Calculated properties

Task: estimate the PBEsol result for PdNiGeSi (Pm).
Answer: formation energy -0.51 eV per atom

Task: estimate the PBEsol result for platinum.
Answer: density of states within about 0.4 eV of the Fermi level 1.500 states/eV per atom, Drude plasma energy (mean over directions) 8.877 eV and resistivity times mean free path, ρλ (mean over directions) 3.452 10⁻¹⁶ Ω m²
Experimentally, it has a plasma energy of 5.15 eV (fcc, optical).

Task: estimate the PBEsol+D3(BJ) result for AlGaP₂ (P4̄m2, no. 115) (4/4 superlattice).
Answer: hole mass (harmonic mean over directions) 0.306 m_e

Task: estimate the HSE06@PBE result for a nanosheet of tungsten diselenide (180°-twisted bilayer with Se in the hollow position) (remark: doubtful: the step to a band edge, which was taken from another method's bands, may not hold here).
Answer: ionization potential 5.24 eV

Q: What does r2SCAN+D3(BJ) give for a nanosheet of CuAl₂S₄ (remark: doubtful: it includes the strain energy of another functional's geometry)?
A: The formation energy is -0.88 eV per atom.

Task: estimate the PBE result for In₃As₂P (P3m1, no. 156).
Answer: calculated band gap 0.00 eV
In the lab, In3As2P (alloy, F-43m) shows a band gap of 0.7 eV (0 K, transmission edge and photoluminescence).

Q: What does rVV10 give for a nanosheet of SnBiSbTe₄ (double layer, interlayer rotation 180°, Te at the Bi top site) (remark: doubtful)?
A: The electron affinity is 4.63 eV.

Q: What does PET-MAD-S 1.6+D3(BJ) (machine-learned potential) give for Mo₂TeSSe₂ (R3m, no. 160) (2/2 superlattice)?
A: The formation energy is -0.69 eV per atom.

Q: What does PET-OMAD-S (machine-learned potential) give for TaNbTiCN₂ (P1, no. 1) (2/2 superlattice)?
A: The formation energy is -1.02 eV per atom.

Q: What does PBE+D3(BJ) give for a sheet of Bi2Se2Te (two layers, parallel, Se over Se)?
A: The electron affinity is 4.72 eV.

Q: What does PBEsol give for PdRuCo8 (P2/c) (2 + 2 superlattice)?
A: The density is 10.06 g/cm³, the mean distance to the nearest neighbour is 2.428 Å, the lattice constant a is 6.135 Å, the lattice constant b is 5.103 Å, the lattice constant c is 8.321 Å and the β of the conventional cell is 120.7 °.

Q: What does PBEsol give for Al₆SnAu (P4/nmm, no. 129) (2/2 superlattice) (remark: doubtful: the k-mesh, or the interpolation on it, may be too coarse)?
A: The density of states within about 0.4 eV of the Fermi level is 0.420 states/eV per atom.

Q: What does PBEsol give for rhombohedral BiAlO₃?
A: The lattice constant a is 5.362 Å, the lattice constant c is 13.25 Å, the density is 8.575 g/cm³, the mean distance to the nearest neighbour is 1.974 Å and the mean distance from Al to its 6 nearest neighbours is 1.923 Å.
Measurements on it find a = 5.375, c = 13.393 Å (trigonal) and a density of 8.201 g/cm³ (perovskite, from unit-cell volume).

Task: estimate the LDA result for a sheet of In2GaSe4 (two layers, turned 180°, Se over Se).
Answer: density of states within about 0.2 eV of the Fermi level 0.436 states/eV per atom

Q: What does PBE give for TiSnSe₄ (I4̄, no. 82) (1/1 superlattice)?
A: The hole mass (harmonic mean over directions) is 0.547 m_e.

Task: estimate the optB88-vdW result for Ru2ZnGe (P4/mmm).
Answer: volume 14.1 Å³ per atom

Task: estimate the PBE+D3(BJ) result for a nanosheet of ZrSSe (double layer, interlayer rotation 180°, Se at the S top site) (remark: doubtful).
Answer: electron affinity 5.24 eV

Q: What does PBEsol give for Cs₂SnPbCl₆ (P4/mmm, no. 123) (2/2 superlattice)?
A: The mean electron effective mass is 0.20 electron masses.

Task: estimate the PBE+D3(BJ) result for HfZrSSeTe₂ (P3m1, no. 156) (2/2 superlattice).
Answer: formation energy -1.17 eV per atom

Q: What does PBE give for Ti₂AlSb (Pmmm, no. 47)?
A: The density of states within about 0.4 eV of the Fermi level is 0.794 states/eV per atom.

Q: What does PBEsol give for HfBiZn (Pmmn, no. 59) (2/2 superlattice)?
A: The volume is 23.0 Å³ per atom.

Task: estimate the PBE result for Zr2SSe3 (P-3m1).
Answer: calculated band gap 0.00 eV

Task: estimate the r2SCAN+rVV10 result for a nanosheet of tantalum disulfide.
Answer: work function 5.11 eV

Q: What does PET-OMat-S (machine-learned potential) give for half-Heusler ZrNiGe?
A: The bulk modulus is 139 GPa.

Q: What does rVV10 give for a sheet of NbS2 (two layers, parallel, S over a deeper S)?
A: The work function is 5.51 eV.

Task: estimate the PBE result for molybdenum mononitride (P6₃/mmc, no. 194).
Answer: density of states within about 0.4 eV of the Fermi level 0.420 states/eV per atom

Task: estimate the HSE06 result for a nanosheet of molybdenum ditelluride (double layer, interlayer rotation 180°, Te at the Mo top site).
Answer: calculated band gap 1.44 eV

Task: estimate the r2SCAN result for Zn₄TeSeS₂ (Pm, no. 6) (2/2 superlattice).
Answer: density 4.918 g/cm³, mean distance to the nearest neighbour 2.395 Å, lattice constant a 6.879 Å, lattice constant b 3.996 Å, lattice constant c 13.07 Å and β of the conventional cell 90.03 °

Task: estimate the PBE+D3(BJ) result for a nanosheet of zinc indium sulfide (remark: doubtful).
Answer: work function 6.47 eV

Q: What does HSE06@PBE give for MgCdS₂ (I4̄2d, no. 122)?
A: The calculated band gap is 3.19 eV.

Task: estimate the r2SCAN result for PdPtAu₂ (P6̄m2, no. 187) (1/1 superlattice).
Answer: volume 16.5 Å³ per atom

Task: estimate the PET-MAD-S 1.6+D3(BJ) (machine-learned potential) result for Zn₂GeSe₂S₂ (P4̄2m, no. 111) (2/2 superlattice).
Answer: volume 22.4 Å³ per atom